compound  symmetry  case  method  remark  result  experimental value
Co$_{2}$SrGeP  I4mm  -  PBEsol+DMFT  -  long-time d-shell moment in the paramagnet (maximum over sites) 0.136 μ_B; largest unscreened (instantaneous) d-shell local moment 1.390 μ_B; mass enhancement m*/m 1.239  -
body-centered cubic molybdenum  -  -  PBEsol  -  density of electronic states g(E) within roughly 0.2 eV on either side of the Fermi level 0.626 states/eV per atom; average v$_{F}$ 7.946 10⁵ m/s; Drude plasma energy ħω_p averaged over directions 8.808 eV; direction-averaged ρλ 5.900 10⁻¹⁶ Ω m²  plasma energy 5.78 eV (from infrared Drude fit, optical); Mo (Im-3m): product of resistivity and mean free path 6.2 10⁻¹⁶ Ω m² (film, 295 K, by Fuchs' model, Fuchs-Sondheimer fit of resistivity against thickness)
MgZr2Zn  P4/mmm  -  r2SCAN  -  electron-phonon resistivity at 300 K 33.4 μΩ cm  -
Ta$_{2}$Mg$_{4}$O$_{9}$  P6$_{3}$/m  -  SevenNet-l3i5 (machine-learned potential)  -  bulk modulus B$_{0}$ 120 GPa  -
LaHgPO  P4/nmm  -  PBEsol  without LO-TO splitting  ω$_{max}$(Γ) 401 cm⁻¹  -
CdK$_{2}$SiSe$_{4}$  I$\bar{4}$2m  on the lattice of K2CdSiTe4  r2SCAN  without LO-TO splitting  ω$_{max}$(Γ) 387 cm⁻¹  -
ZnMgGeO$_{4}$  Cmc2$_{1}$  -  MS1  -  calculated energy gap 2.58 eV  -
Mg2Ir2Al  Immm  -  vdW-DF-C09  -  density of electronic states g(E) within roughly 0.2 eV on either side of the Fermi level 0.388 states/eV per atom  -
K2MgH3F  Immm  -  PBEsol  -  cell volume per atom 15.4 A^3/atom  -
Y2S3  C2/m  -  PBEsol  -  cell volume per atom 25.0 A^3/atom  Y2S3 (P21/m): volume 23.57 Å³/atom (293 K, diffraction)
Be$_{4}$SO$_{7}$  F$\bar{4}$3m  -  PBEsol  doubtful: two programs disagree under PBEsol  calculated direct gap E$_{g}$,dir 0.669 eV  -
ZnBaSrN$_{2}$  I4mm  -  SevenNet-l3i5 (machine-learned potential)  without LO-TO splitting  ω$_{max}$(Γ) 698 cm⁻¹  -
HfZrRe4  F-43m  -  mBEEF  -  density of electronic states g(E) within roughly 0.2 eV on either side of the Fermi level 1.030 states/eV per atom  -
In$_{2}$AuPtTi$_{2}$  P$\bar{6}$m2  -  PBEsol  -  lowest zone-center optical phonon frequency (negative if imaginary) 61.57 cm⁻¹; phonon-limited basal-plane resistivity at 300 K 76.11 μΩ cm; 300 K lattice-scattering resistivity along c 15.69 μΩ cm; electron-phonon coupling constant λ 0.499; mean free path of electrons at 300 K 3.292 nm  -
Ag2ZnPbS4  I-4  -  r2SCAN  -  lowest zone-center optical phonon frequency (negative if imaginary) 30.82 cm⁻¹  -
Si$_{5}$CGe$_{4}$  I$\bar{4}$m2  -  GFN1-xTB (tight binding)  without LO-TO splitting  ω$_{max}$(Γ) 428 cm⁻¹  -